First-principles data

According to r²SCAN+D3(BJ)-ATM, Ti substituting for Zn in stannite Cu2ZnSiTe4 in I-42m (1 in 5) has a net spin moment of the cell of 2 μB and a largest spin moment on one atom of 1.596 μB.
According to DFT (PBEsol), a substitutional Br impurity at the F site (2-fold site) in Rb2TiF5 in P4/mmm, no. 123 (1 in 20) has a substitution energy of 3.28 eV.
According to DFT (PBEsol), MgCoB (100) in P4/nmm, no. 129 (10.5 Å film) has a surface energy of 2.17 J/m².
Experimentally, bulk SiBiTe3 (R-3) has a band gap of 0.25 eV (infrared absorption edge). At the HSE06+D3 level, a nanosheet of SiBiTe3 in R-3, no. 148 (3 layers) shows a calculated band gap of 1.51 eV.
According to DFT (r2SCAN), Cs4RuO4 (010) in C2/m, no. 12 (9.9 Å film) has an ionization potential of 2.98 eV.
At the hybrid DFT (HSE06) level, a substitutional Sb impurity at the S site (next to 5 Pb and 1 Sr) in SrPb3S4 in Cmmm, no. 65 (1 in 16) (remark: doubtful: it includes the strain energy of another functional's geometry) shows a substitution energy of 2.63 eV.
At the PET-MAD-S 1.6 (machine-learned potential) level, TiRhPtAu in I-4m2, no. 119 shows a shear modulus (Hill average) of 77.96 GPa, a Young's modulus (Hill average) of 206.4 GPa, an elastic constant C11 of 248.5 GPa, an elastic constant C12 of 173.9 GPa, an elastic constant C13 of 155.0 GPa and an elastic constant C33 of 295.8 GPa.
According to DFT (r2SCAN), the (110) surface of V2MoFe in Fm-3m (4.1 Å film) has a work function of 4.47 eV.
At the r²SCAN+D4 level, Te substituting for Sb in InGaPSb in P3m1 (1 in 9) (remark: doubtful) shows a substitution energy of 0.29 eV.
At the DFT (r2SCAN) level, InBiTe in Pnma, no. 62 shows a lattice constant a of 17.43 Å, a lattice constant b of 4.431 Å and a lattice constant c of 5.607 Å.
At the hybrid DFT (HSE06) level, Ga substituting for Ru in RuO2 in Pa-3 (1 in 8) shows a density of states within about 0.4 eV of the Fermi level of 0.261 states/eV per atom.
According to MS-PBEl, a substitutional Sn impurity at the Bi site (site 1 of 4) in Bi3O5 in P-1, no. 2 (1 in 12) has a net spin moment of the cell of 0.999 μB and a largest spin moment on one atom of 0.181 μB.